ZrMo₃N₄ (space group Pm3̄m) | PBEsol | shear modulus μ 83 GPa | Young's modulus of elasticity 229 GPa
Er2Fe3Al (space group R-3m) | r2SCAN | volume 16.9 Å3/atom
Hf3InN (space group Cmcm) | Ziman's formula (on r2SCAN's electron-phonon coupling, with PBEsol's spin-orbit correction) | phonon-limited TCR at 300 K (r2SCAN, including any SOC correction) 0.370 % per K
Rb₂Ag₂Zn (space group Immm) | r2SCAN | total magnetic moment per atom 0.00 μB per atom
SrIr₂Si₂ (space group I4/mmm), gap: HSE06 | r2SCAN, with independent particles | thickness for OD 3 at 193 nm 66 nm | film refractive index at 193 nm 2.06 | thin-film extinction coefficient (k) at λ = 193 nm 1.60
CuAuS (space group Pbcm) | HSE06 | calculated Eg 1.96 eV
Ti₄ZnN₂ (space group Cmcm) | anisotropic Eliashberg theory in r2SCAN | Tc (anisotropic Eliashberg, r2SCAN) 0.0 K
AgHg₂GaTe₄ (space group I4̄2m) | HSE06 | BTE-calculated κ_latt in the direction of easiest heat flow at 300 K (DFT-HSE06) 1.24 W/m-K
K₈Bi₂Te (space group Immm) | HSE06 | total magnetic moment per atom 0.00 μB per atom
Mg₄Te₃S (space group P4̄3m) | r2SCAN+rVV10 | heat of formation -1.15 eV/atom
chalcopyrite MgSiAs₂ | r2SCAN+rVV10 | lattice thermal conductivity along the a axis at 300 K from the Boltzmann transport equation with r2SCAN 19.71 W/m-K | κL along b at 300 K (r2SCAN, phonon BTE) 19.71 W/m-K | κL along c at 300 K (r2SCAN-BTE) 19.88 W/m-K | κ-weighted median phonon MFP (r2SCAN, BTE, 300 K) 217.4 nm | isotopically pure average lattice thermal conductivity at 300 K (r2SCAN, BTE) 19.99 W/m-K | 4ph scattering rate Γ_4ph normalised by the total rate for heat-carrying modes at 300 K (BTE with r2SCAN force constants) 11.0 %
InAl₂N₃ (space group Cmc2₁), gap: HSE06, wavelength: 589, thickness: 500 | r2SCAN with independent particles and HSE06's gap, at 589 nm | refractive index at 589 nm (for photon energies below the direct gap) 2.24 | birefringence at 589 nm (if below the direct band gap) 0.034
Sc₂MgO(101̄3) surface (space group P6₃/mmc) | r2SCAN | surface energy 1.08 J/m²
Ba3(AsO4)2 (space group R-3m) | r2SCAN | total magnetic moment per atom 0.00 μB per atom
tetragonal GeO₂ | r2SCAN | optical dielectric constant calculated with r2SCAN 4.01; vs observed: electronic permittivity = 4.4 (along c)
Zr2AsS (space group R3m) | r2SCAN | total magnetic moment per atom 0.00 μB per atom